Calculations on Ta2Nb9 (space group C2/m) (uniaxial [001] strain of +3%) with r²SCAN yield a distance from niobium to the furthest atom in its first coordination sphere of 2.956 Å and a strain averaged over the two transverse directions of -1.237 %. Calculations on In2Zn2O5 (space group P-3m1) (at the lattice parameters of Sc2Zn2O5) with rev-vdW-DF2 yield a conduction-band effective mass of 0.19 mₑ. Calculations on BeCd4S5 (space group I-4) (under biaxial strain of +0.75% in the (001) plane) with r²SCAN yield a mh* (harmonic average over directions) of 0.504 mₑ, an energy relative to the unstrained structure of 0.409 meV atom⁻¹ and a half-trace of the in-plane stress tensor (compression negative) of 0.477 GPa. With vdW-DF-cx, we obtain for Ca3NbN3 (space group Cmcm) a mh* (harmonic average over directions) of 0.498 mₑ. Calculations on L12 MnPt3 with BLYP yield a second-order elastic constant C12 of 141.7 GPa, a second-order elastic constant C44 of 72.36 GPa, a largest local magnetic moment (spin contribution) of 3.840 Bohr magnetons, a Poisson's ratio (Voigt–Reuss–Hill average) of 0.348, a polycrystalline longitudinal sound velocity of 3.839 km/s and a S-wave velocity of the polycrystalline material of 1.855 km/s. When it is measured, the ordered moment is 3.6 μB (Cu3Au type, for Mn, 77 K, atomically ordered). Calculations on Ir2Ni4Sn2C (space group P4/mmm) with MACE-MPA-0 (machine-learned potential) yield a lowest Γ-point phonon frequency excluding acoustic modes (imaginary reported as negative) of 10.17 cm-1. With r²SCAN+D3(BJ), we obtain for C4Cl4S3 (space group P-1) (at 2 GPa) a volume per atom of 18 Å3/atom. Experimentally, C4Cl4S3 (P-1) at ambient pressure has a volume of 21.18 Å³/atom (180 K, diffraction). Calculations on MgHf2Pt4Zn (space group R-3m) with optB88-vdW yield a ΔHf of -1.0 eV atom⁻¹. With r²SCAN, we obtain for delta-Al3Ni2 (space group P-3m1) (+1.5% shear, axes [1-100] and [11-20]) a mean nearest-neighbour distance of 2.412 Å, a shortest Ni nearest-neighbour distance of 2.406 Å and a distance from nickel to the furthest atom in its first coordination sphere of 2.731 Å. With GGA-PBEsol, we obtain for Bi4SnTe4 (space group C2/m) a volume per atom of 34 Å3/atom. With GGA-PBEsol, we obtain for Al4CO4 (space group Cmc21) (under biaxial strain of +1% in the (001) plane) (remark: doubtful) a mh* (harmonic average over directions) of 5.603 mₑ. Calculations on Cd2SnSe3S (space group Cm) (+3.6% uniaxial strain along [001]) with HSE yield a conduction-band effective mass of 0.20 mₑ. With GGA-PBEsol, we obtain for Au2PdSn4 (space group R-3m) a second-order elastic constant C33 of 128.1 GPa, a second-order elastic constant C44 of 17.91 GPa, a Poisson's ratio (Voigt–Reuss–Hill average) of 0.400, a polycrystalline longitudinal sound velocity of 3.340 km/s, a S-wave velocity of the polycrystalline material of 1.363 km/s and a Debye characteristic temperature from elastic data of 162.5 K. With HSE, we obtain for Gd6As2P3Te (space group C2/m) a mean density of states in a window of roughly ±0.4 eV centred on EF of 0.170 states/eV per atom, a spin polarisation of the electronic states near the Fermi level of 25.80 % and a largest local magnetic moment (spin contribution) of 7.071 Bohr magnetons. With MACE-MPA-0 (machine-learned potential), we obtain for MnNi5 (space group P-62m) (under biaxial strain of -2.25% in the (0001) plane) an energy relative to the unstrained structure of 14.00 meV atom⁻¹ and a half-trace of the in-plane stress tensor (compression negative) of -9.508 GPa. Calculations on MoN (space group P63/mmc) (+2.4% uniaxial strain along [1-100], other dimensions held) with r²SCAN yield a mean nearest-neighbour distance of 2.166 Å, a shortest Mo nearest-neighbour distance of 2.146 Å and a distance from molybdenum to the furthest atom in its first coordination sphere of 2.232 Å. With r²SCAN+SOC, we obtain for Sc3UCo6Ge2 (space group P3m1) (under biaxial strain of +3% in the (0001) plane) a mean density of states in a window of roughly ±0.4 eV centred on EF of 0.925 states/eV per atom, an energy relative to the unstrained structure of 20.73 meV atom⁻¹ and a half-trace of the in-plane stress tensor (compression negative) of 7.466 GPa. Calculations on NiAs-type ScTe (space group P63/mmc) (-1.6% uniaxial strain along [11-20]) with HSE yield a mean density of states in a window of roughly ±0.2 eV centred on EF of 0.497 states/eV per atom and a ⟨vF⟩ of 5.047 10⁵ m/s. With non-SCC DFTB (tight binding), we obtain for SiO2 (space group P1) (uniaxial [100] strain of +2%) a volume per atom of 16 Å3/atom. Experimentally, unstrained SiO2 (P1) has a volume of 14.74 Å³/atom (diffraction). With HSE, we obtain for Zn3V2O8 (space group R-3m) (under biaxial strain of +1% in the (0001) plane) a calculated direct gap Eg,dir of 4.670 eV, an energy relative to the unstrained structure of 1.423 meV atom⁻¹ and a half-trace of the in-plane stress tensor (compression negative) of 2.033 GPa. In the lab, unstrained Zn3V2O8 (Cmce) shows a band gap of 2.96 eV (powder, UV-vis absorption edge with integrating sphere). With r²SCAN-L, we obtain for Nb2VC (space group P63/mmc) a magnetic moment per atom of 0.4 μB/atom. With HSE, we obtain for ScNi2TaO6 (space group R3) a cell parameter a of 5.151 Å, a unit cell dimension c of 14.13 Å, a theoretical density of 6.742 g/cc and a mean nearest-neighbour distance of 1.994 Å. With N12, we obtain for Ti2PtAl3 (space group Cmmm) (remark: doubtful: it includes the strain energy of another functional's geometry) a ΔHf of -0.6 eV atom⁻¹. Calculations on CoHfF6 (space group R-3) with WC yield a magnetic moment per atom of 0.4 μB/atom.